DFT results

compound & symmetry & system & functional & remark & result & experimental value \\
\hline
Ag2 Pb1 S4 Si1 & Aem2 & - & MACE-MPA-0 (machine-learned potential) & - & highest zone-centre vibration of the computed cell 522.5 cm⁻¹ & - \\
Ga1 In2 Sb3(1 0 0) & I-4m2 & 9.2 Å slab & r2SCAN meta-GGA & - & calculated smallest direct gap 0.705 eV & - \\
As4 In5 P1(11-20) & R3m & 8.6 Å slab & r2SCAN meta-GGA & - & electron affinity 3.96 eV & - \\
Ag2 Mg3 Te4 & P-43m & - & HSE06@PBE & - & calculated widest gap near the Fermi level 1.755 eV; calculated gap between filled and empty levels 1.755 eV & - \\
CoTiO3 & R-3 & - & DFT (PBEsol) & - & volume 9.9 Å³/atom & volume = 10.27 Å³/atom (diffraction) \\
MnNiP & Pnma & - & DFT (PBE) & - & net moment 0.67 μB/atom & - \\
Br2 Cl2 Pd1 Pt1 & - & two-dimensional crystal & DFT (PBEsol) & doubtful: the cell and its end members may not have kept one structure & energy of mixing from PdPtCl4 and PdPtBr4 as such sheets 0.827 meV/atom & - \\
Hf1 Ni2 Si2 & I4/mmm & - & DFT (PBE) & - & density of states within about 0.2 eV of the Fermi level 0.530 states/eV per atom & - \\
Al1 As2 Ga2 P1(11-20) & P3m1 & 7.9 Å slab & DFT (PBEsol) & - & surface energy 0.76 J/m2 & - \\
B8 La1 Th1 W2 & Amm2 & - & DFT (PBEsol) & - & energy of formation -0.54 eV/atom & - \\
Ti2CN & R-3m & P substituting for N, 1 in 7 & DFT (PBE) & - & density of states within about 0.4 eV of the Fermi level 0.322 states/eV per atom & - \\
Ni1 Sc1 & P4/mmm & at a (001) biaxial strain of +3% & r2SCAN meta-GGA & - & density of states within about 0.4 eV of the Fermi level 0.681 states/eV per atom & - \\
Bi1 Cl4 Li1 & C2/m & two-dimensional crystal, 2-layer slab & HSE06@PBE & - & electron affinity 4.31 eV & - \\
C54 TiSi2 & Fddd & (001) surface, 8.6 Å film & DFT (PBE) & - & work function 3.67 eV & TiSi2 (Fddd): work function = 3.95 eV \\
Mo1 N1 W1(1 1 0) & I41md & 6.0 Å slab & WC & - & density of states within about 0.2 eV of the Fermi level 0.813 states/eV per atom & - \\
In1 Sb1 Te3 & R3m & - & PBE+D3(BJ) & - & lattice constant a 4.265 Å; lattice constant c 29.07 Å; density 6.737 g/cm³; mean distance to the nearest neighbour 2.977 Å; mean spacing of the layers 9.689 Å & - \\